DFT results

Calculations on rock-salt RbF (space group Fm-3m, no. 225) (under 1 GPa) with rSCAN (remark: doubtful) yield a hole effective mass (harmonic mean over directions) of 2.659 m0. With PW91, we obtain for WMoC (space group R3m, no. 160) an average DOS within approximately ±0.2 eV of the Fermi level of 0.507 states/eV per atom and a mean magnitude of the group velocity on the Fermi surface of 5.641 10⁵ m/s. With PBEsol, we obtain for 2H-SiGe an atomic volume of 21.2 Å3/atom. Calculations on Ga2AlNAs2 (space group I-4m2, no. 119) (ε_biax = -1% in the (001) plane) with PBEsol yield an elastic strain energy of 1.661 meV atom⁻¹ and an average of the two in-plane principal stresses (tension taken as positive) of -1.445 GPa. Calculations on B3 BeSe (under 20 GPa) with PBEsol yield a length of lattice vector a of 4.835 angstrom, a mass density of 5.171 g/cc, an average nearest-neighbor distance of 2.094 angstrom, a min. Se–1NN distance of 2.094 angstrom, a d_max from Se to its first coordination shell of 2.094 angstrom and a change in cell volume of -16.25 %. Experimentally, BeSe (sphalerite, F-43m) at ambient pressure has a density of 4.315 g/cm³. Experimentally, BeSe (zincblende, F-43m) at ambient pressure has a = 5.11 Å. With PBEsol, we obtain for MgCN2 (space group R-3m) (remark: doubtful) an isotropic average of the lattice thermal conductivity tensor at room temperature of 23.84 W/mK and a κ_ph ∥ c at room temperature of 27.12 W/mK. With HSE06@PBE, we obtain for antifluorite Na2Se (ε_biax = -2% in the (110) plane) a theoretical band-gap energy of 2.97 eV. With LDA, we obtain for shandite-type Ni3Sn2S2 (ε_biax = +1.5% in the (0001) plane) an average DOS within approximately ±0.2 eV of the Fermi level of 0.476 states/eV per atom, an elastic strain energy of 2.989 meV atom⁻¹ and an average of the two in-plane principal stresses (tension taken as positive) of 2.123 GPa. Calculations on antifluorite Li2Te (space group Fm-3m) (at 4.5 GPa) with PBE yield a theoretical min. direct gap of 3.699 eV. With PET-OMAD-S (machine-learned potential), we obtain for PdIn (space group Pm-3m) a ΔE_f of -0.53 eV per atom. Experimentally, PdIn (Pm-3m) has a formation enthalpy of -122.8 kJ/mol (powder, 320 K, liquid-tin solution calorimetry). With PBEsol, we obtain for Cu3Au-type HfRh3 (remark: without LO-TO splitting) a maximum zone-center phonon frequency (no LO-TO splitting) of 210 1/cm. Calculations on TaVWC2 (space group R3m, no. 160) with PBEsol yield an atomic volume of 11.3 Å3/atom. With GW (G0W0 from PBE), we obtain for AlSb (space group F-43m) a theoretical min. direct gap of 2.295 eV. In experiments on it, the smallest direct gap is 2.4 eV (zincblende). With r²SCAN, we obtain for rock-salt KBr (space group Fm-3m) an atomic volume of 36.1 Å3/atom. In experiments on it, the volume is 35.94 Å³/atom (diffraction). Calculations on In3BSb4 (space group P-43m, no. 215) with LDA yield an atomic volume of 28.8 Å3/atom. Calculations on ZrPtGe (space group F-43m) with PBEsol yield a theoretical band-gap energy of 1.25 eV.